crystal, symmetry, theory, mean atomic volume [Å3/atom], expt.
Co4LaB, P6/mmm, r2SCAN, 13, -
W2Te3, P-31c, r2SCAN+rVV10, 27, -
FeGeF7, P2_1/c, r2SCAN+U+rVV10, 13, -
Nd3TiSb5, P63/mcm, r2SCAN+rVV10, 27, "volume = 26.08 Å³/atom (295 K, diffraction)"
Co2Pd2Te, Fdd2, PBEsol, 14, -
PdGa2O3, P3, r2SCAN, 11, -
TiAl2MgO6, R3, r2SCAN, 9, -
WTi3N6, P4/nmm, r2SCAN, 12, -
VNiF4, P2_12_12, r2SCAN+U, 12, -
RuHgCu2Se4, P2_1, r2SCAN+rVV10, 20, -
Mg3Ba2O5, Pmmn, r2SCAN, 14, -
NaBF4, P4/nmm, r2SCAN+rVV10, 13, NaBF4 (Cmcm): volume = 12.11 Å³/atom (diffraction)
Ag2ZnSiS4, Pc, r2SCAN+rVV10, 21, -
Ca5CAs2, R-3m, r2SCAN, 24, -
Nb15CrO13, P4/mmm, r2SCAN, 13, -
FeAlB, I41/amd, r2SCAN, 10, -